Computed values

Task: estimate the HSE06 result for LaNb₂Ru₃ (P4/mmm, #123).
Answer: cell volume per atom 17.8 A^3/atom

Task: estimate the MACE-MPA-0 (machine-learned potential) result for YZrN₂ (P4/mmm, #123).
Answer: bulk modulus B_0 205 GPa

Q: What does PBEsol give for BeCN2 (I-4m2) (+2% uniaxial strain along [001]) (remark: without LO-TO splitting)?
A: The highest-frequency Γ mode without LO–TO splitting is 2131 cm-1.

Q: What does PBEsol give for MnRhPtAl (F4̄3m, #216)?
A: The heat of formation is -0.65 eV per atom.

Task: estimate the optB88-vdW result for Ag₅In (P6̄2m, #189).
Answer: cell volume per atom 18.3 A^3/atom

Task: estimate the SevenNet-0 (machine-learned potential) result for YNi2Ga (P63/mmc).
Answer: C44 28.99 GPa, Poisson's ratio (Hill) 0.343, longitudinal sound velocity v_l (polycrystalline) 4.321 km s⁻¹, speed of sound (shear waves, polycrystal) 2.113 km s⁻¹ and Debye temperature derived from elastic moduli 277.9 K

Task: estimate the PBEsol result for CsMg₄P₃ (P4/mmm, #123) (remark: without LO-TO splitting).
Answer: highest-frequency Γ mode without LO–TO splitting 357 cm-1

Task: estimate the PBEsol result for Zr2Fe2Al (Immm) (+3% uniaxial strain along [100], other dimensions held).
Answer: calculated band gap 0.00 eV

Q: What does LDA give for SrMgO₂ (P4/nmm, #129)?
A: The cell volume per atom is 13.2 A^3/atom.

Q: What does N12 give for Be₄Se₃O (P4̄3m, #215) (uniaxial strain ε = +2% along [110])?
A: The elastic strain energy is 2.866 meV atom⁻¹ and the σ_uniaxial (tensile > 0) is 3.495 GPa.

Task: estimate the HISS result for Ba₆Cu₂AuBi₃ (Immm, #71).
Answer: cell volume per atom 36.5 A^3/atom

Task: estimate the PET-OMat-S (machine-learned potential) result for 2H-copper aluminum oxide ((112̄0)-plane biaxial strain: -2%).
Answer: elastic strain energy 11.74 meV atom⁻¹ and average in-plane stress (tensile positive) -9.519 GPa

Task: estimate the Stillinger-Weber (force field) result for zinc-blende ZnSe (F-43m).
Answer: cell volume per atom 22.8 A^3/atom
Experimentally, it has a volume of 22.55 Å³/atom (diffraction).

Q: What does HSE06 give for ZnScAlSe3Te (P1) (on the lattice of ZnGaAlSe3Te)?
A: The calculated band gap is 2.25 eV.

Q: What does PBEsol0 give for ordered Zr₀.₅Hf₀.₅C (R3m, #160)?
A: The calculated lowest direct band-gap energy E_dir is 1.459 eV.

Task: estimate the LDA result for ordered In₀.₇₅Al₀.₂₅As (Pmm2, #25).
Answer: frequency of the lowest Γ-point optical mode (negative values denote imaginary frequencies) 48.70 cm-1

Task: estimate the PBEsol result for PdNiSi₂ (Pmm2, #25).
Answer: Poisson's ratio (Hill) 0.377, longitudinal sound velocity v_l (polycrystalline) 5.786 km s⁻¹, speed of sound (shear waves, polycrystal) 2.570 km s⁻¹ and Debye temperature derived from elastic moduli 370.3 K

Q: What does OFR2 give for CaTiPt2Sn (I-4m2)?
A: The N(E) within ~0.2 eV of E_F is 0.734 states/eV per atom.

Q: What does PET-MAD-S 1.6 (machine-learned potential) give for TaNb2 (Cmmm)?
A: The bulk modulus B_0 is 116 GPa.

Task: estimate the PET-OMAD-S (machine-learned potential) result for NbAu₂ (P6/mmm, #191) (at p = 8 GPa) (remark: without LO-TO splitting).
Answer: highest-frequency Γ mode without LO–TO splitting 192 cm-1

Task: estimate the HSE06 result for Ca₂SnPb₃Te₆ (C2, #5).
Answer: average bond length from Pb to its 6 closest atoms 3.251 Å and average bond length from Sn to its 6 closest atoms 3.203 Å

Task: estimate the GW (G0W0@r²SCAN) result for Hf₂Sn₃S₄Se₆ (P3m1, #156).
Answer: calculated band gap 1.30 eV

Task: estimate the HSE06 result for TiRuAl₄ (Amm2, #38).
Answer: N(E) within ~0.2 eV of E_F 0.367 states/eV per atom

Q: What does PBEsol give for RuPdSi (F-43m) (remark: without LO-TO splitting)?
A: The highest-frequency Γ mode without LO–TO splitting is 370 cm-1.

Q: What does PBEsol give for BaMg₅P₄ (P3̄m1, #164)?
A: The ε(0) is 19.6.

Q: What does LDA give for MgCN2 (R-3m) (+3% uniaxial strain along [0001])?
A: The elastic strain energy is 10.94 meV atom⁻¹ and the σ_uniaxial (tensile > 0) is 11.23 GPa.

Q: What does PET-OMat-S+D3(BJ) (machine-learned potential) give for Mg4ZnO5 (I4/mmm)?
A: The cell volume per atom is 9.5 A^3/atom.

Q: What does HSEsol give for Sc₃Zr (Cmmm, #65)?
A: The calculated band gap is 0.00 eV.

Q: What does PBEsol give for ordered HgSe₀.₁₂₅Te₀.₈₇₅ (P4̄m2, #115) (remark: metallic, and in good metals electrons carry most of the heat; the lattice part leaves out scattering by electrons, so may be too high)?
A: The frequency of the lowest Γ-point optical mode (negative values denote imaginary frequencies) is 16.78 cm-1, the average lattice thermal conductivity at 300 K is 1.039 W m⁻¹ K⁻¹, the lattice thermal conductivity perpendicular to the c axis at 300 K is 0.957 W m⁻¹ K⁻¹, the lattice contribution to the c-axis thermal conductivity at 300 K is 1.203 W m⁻¹ K⁻¹ and the mean κ_lat of the monoisotopic crystal at T = 300 K is 1.041 W m⁻¹ K⁻¹.

Task: estimate the HSE06 result for KMg4Sb3 (R-3m) (+3% biaxial strain in the (0001) plane) (remark: without LO-TO splitting).
Answer: highest-frequency Γ mode without LO–TO splitting 306 cm-1

Task: estimate the r2SCAN result for Ga₃PAsSb (Cm, #8).
Answer: crystal density 5.069 g/cm³, mean nearest-neighbor separation 2.432 Å, unit-cell parameter a 21.13 Å, b 4.072 Å, c-axis length 7.055 Å and lattice parameter β (conventional cell) 109.4 degrees

Task: estimate the r²SCAN+D3(BJ)-ATM result for Cs₂KMoBrF₅ (I4mm, #107) ((001)-plane biaxial strain: -3%).
Answer: net magnetic moment μ 0.30 μ_B/atom